Simulation summary

[r2SCAN with HSE06 band edges] LaCuTeS (space group P21/c), F on Te's site, in the growth that favours it most: formation energy with Fermi level in mid gap = 2.28 eV
[r2SCAN+rVV10] BaHgSe2 (space group No. 26): energy of formation = -1.36 eV per atom
[DD-RSH-CAM] alpha-N4Si3, Rh on the Si site (RhSi), 6c lattice site at (0.08, 0.51, 0) in reduced coordinates: zero phonon line (electron capture at charge 0) = 4.30 eV, relaxation energy (electron capture at charge 0) = 0.83 eV, mean phonon energy (electron capture at charge 0) = 106 meV, lower bound on the Huang Rhys factor (electron capture at charge 0) = 7.8, classical barrier to nonradiative capture (electron capture at charge 0) = 3.64 eV, emission peak if radiative (electron capture at charge 0) = 3.47 eV
[HSE06] Ge, In at a substitutional site complexed with Bi at a substitutional site (InGe–BiGe): net spin moment (charge 0) = 0 μB
[r2SCAN] Ba7Ge6 (space group No. 62), (121) face, outermost layer a half-occupied layer of Ba4Ge4, subsurface Ba3Ge: work function = 2.14 eV
[r2SCAN+rVV10] AsSeSi (space group No. 52): layer thickness between outermost nuclei = 3.28 Å, layer spacing in the crystal = 6.02 Å, shortest contact between layers = 3.72 Å
[r2SCAN with HSE06 band edges] chalcopyrite CuGaS2 (space group No. 122), Mg on the Cu site (MgCu), growth conditions giving the lowest defect formation energy (remark: further charges may be stable): formation energy with Fermi level at valence band top (charge +1) = -0.51 eV, formation energy with Fermi level at valence band top (charge 0) = 1.61 eV, formation energy with Fermi level at valence band top (charge -1) = 4.17 eV
[r2SCAN] AsSiTa (space group No. 129): volume = 16.1 Å³ per atom [experiment: volume 16.03 Å³/atom (diffraction)]